Task: estimate the DFT (LDA) result for SbSBr in Pnma, No. 62.
Answer: volume 25 Å³ per atom
Measurements on it find a volume of 26.01 Å³/atom (diffraction).

Q: What does r²SCAN+D3 give for Nd10OSe14 in I4_1/acd, No. 142?
A: The lattice constant a is 15.640 Å and the lattice constant c is 20.681 Å.
Measurements on Nd10OSe14 (I41/acd) find a = 15.598, c = 20.629 Å (293 K, diffraction).

Q: What does DD-r²SCANH give for TbScO3 in Pnma (on the r2SCAN structure) (remark: 4f levels left out)?
A: The calculated least direct gap is 7.28 eV.
Experimentally, TbScO3 (Pnma) has a band gap of 5.61 eV (film, ellipsometry).

Task: estimate the DFT-r2SCAN result for strontium oxide (SrO2) in I4/mmm, No. 139.
Answer: calculated band gap 3.5 eV

Task: estimate the LAK result for Ba2In2Se5 in Pbca.
Answer: formation energy -1.5 eV per atom

Task: estimate the rVV10 result for Be2SiO4 in R-3.
Answer: lattice constant a 12.588 Å and lattice constant c 8.337 Å
In experiments on it, a = 12.472, c = 8.252 Å (phenacite, 298 K, X-ray diffraction).

Q: What does r²SCAN+D3 give for AsI3 in R-3?
A: The calculated least direct gap is 2.44 eV.

Q: What does HSE06+D3 give for rock-salt AgBr?
A: The electronic permittivity is 5.03.
In experiments on AgBr (Fm-3m), the electronic permittivity is 4.6 (table mostly at 300 K).